Volume: theory against experiment

LiHC2O2 (P-1). In the lab it is 9.79 Å³/atom (120 K, diffraction). Calculations give 10.03 Å³/atom with HSE06, 9.73 Å³/atom with r²SCAN and 9.743 Å³/atom with PBEsol.

C4H4O6Pb (P212121). Measurements give 9.82 Å³/atom (296 K, diffraction) and 9.85 Å³/atom (295 K, diffraction). Calculations give 9.53 Å³/atom with r2SCAN+rVV10.

LaNi9Si4 (I4/mcm). Measurements give 12.71 Å³/atom (diffraction). Calculations give 12.58 Å³/atom with PBE, 12.33 Å³/atom with r²SCAN and 12.21 Å³/atom with PBEsol.

fluorite CdF2. Experiment gives 13.03 Å³/atom (diffraction). Calculations give 13.04 Å³/atom with r²SCAN, 13.22 Å³/atom with PBE0 and 13.07 Å³/atom with PBEsol.

LaIrSi (P213). Experiment gives 21.47 Å³/atom (diffraction). Calculations give 21.44 Å³/atom with PBEsol, 22.14 Å³/atom with PBE and 21.97 Å³/atom with r²SCAN.

Yb3Ga4Ge6 (C2/m). Experiment gives 21.07 Å³/atom (diffraction). Calculations give 20.74 Å³/atom with r²SCAN.

Na2Ni(SO4)2·4H2O (P21/c). In the lab it is 9.82 Å³/atom (294 K, diffraction). Calculations give 9.68 Å³/atom with r2SCAN+U.

Na4Al3Ge3O12I (P-43n). In the lab it is 16.79 Å³/atom (diffraction). Calculations give 16.78 Å³/atom with r²SCAN.

zincospiroffite (Zn2Te3O8). Experiment gives 14.82 Å³/atom (diffraction). Calculations give 13.84 Å³/atom with LDA, 15.12 Å³/atom with PBE0 and 15.67 Å³/atom with PBE.

Al2Sn(BO3)2F2 (I41/amd). In the lab it is 13.78 Å³/atom (296 K, diffraction). Calculations give 13.94 Å³/atom with HSE06 and 13.95 Å³/atom with r²SCAN.

Ag2W2O7 (P-1). In the lab it is 13.88 Å³/atom (diffraction). Calculations give 14.89 Å³/atom with HSE06, 13.3 Å³/atom with r2SCAN+rVV10 and 13.66 Å³/atom with r²SCAN.

CaLu2S4 (Pnma). In the lab it is 22.62 Å³/atom (diffraction). Calculations give 23.56 Å³/atom with HSE06 and 22.56 Å³/atom with r²SCAN.